Calculated properties

* CdI2-type MgI2 in P-3m1, -0.8% biaxial strain in the (0001) plane: r²SCAN+D3(BJ) strain energy 0.871 meV/atom, average of the two in-plane principal stresses (tension taken as positive) -0.509 GPa
* HfTe₂ (hafnium(IV) telluride) in P3̄m1, trigonal: PBEsol D(E) averaged from about 0.2 eV below to about 0.2 eV above E_F 0.309 states/eV per atom
* WSSe in P6̄m2, hexagonal, external pressure of 3 GPa: PBE+D3(BJ) (remark: without LO-TO splitting) ω_max(Γ) 436 cm⁻¹ [expt.: WSSe (P3m1): highest zone-centre phonon 422 cm⁻¹ (film, 1 layer, 10 K, Raman)]
* YScInN₃ in P3m1, trigonal: LDA m_e* 0.47 mₑ
* Ca₂Y₂CAs₂ in P6̄m2, hexagonal: r2SCAN (remark: doubtful: the gap is so narrow that the bands may be crossed or inverted) calculated minimum vertical band gap 0.628 eV
* ordered Ge₀.₆₂₅Si₀.₃₇₅ in P3m1, trigonal: GFN1-xTB (tight binding) average volume per atom 23 A^3/atom
* Ti₄PdPt₃Sn₄ in P4̄3m, cubic: r2SCAN m_e* 1.26 mₑ
* Mn5Cu4As4 in C2/m: PBE formation energy from the elements 0.0 eV atom⁻¹
* ordered MgS₀.₆₂₅Se₀.₃₇₅ in P3m1, trigonal: PBEsol static dielectric constant κ 7
* ZrSe₂ (zirconium(IV) selenide), two-dimensional crystal: PBE0@PBE calculated minimum vertical band gap 2.771 eV
* Mn₆InGaC₂ in P4/mmm, tetragonal: MACE-MPA-0 (machine-learned potential) G_Hill 88.69 GPa, E_Hill 223.5 GPa, stiffness matrix element C11 277.7 GPa, stiffness matrix element C12 95.65 GPa, stiffness matrix element C13 93.28 GPa, stiffness matrix element C33 275.7 GPa
* CuAu-ordered copper indium selenide, external pressure of 0.5 GPa: PET-MAD-S 1.6 (machine-learned potential) (remark: without LO-TO splitting) ω_max(Γ) 207 cm⁻¹ [expt.: CuInSe2 (I-42d) at ambient pressure: highest zone-centre phonon 212 cm⁻¹ (unpolarised far-infrared reflectivity)]
* Li₃Ag₂F₅ in Immm, orthorhombic, -1.6% biaxial strain parallel to (001): r2SCAN calculated minimum vertical band gap 1.521 eV
* alpha-aluminium oxide, external pressure of 5 GPa: GW (G₀W₀@PBE) calculated minimum vertical band gap 9.124 eV [expt.: Al2O3 (R-3c) at ambient pressure: band gap 8.8 eV]
* AgLiO in P63/mmc: MACE-MPA-0 (machine-learned potential) formation energy from the elements -0.8 eV atom⁻¹
* ordered InP₀.₇₅Sb₀.₂₅ in Amm2, orthorhombic, -1.2% axial strain in the [010] direction: LDA average volume per atom 27 A^3/atom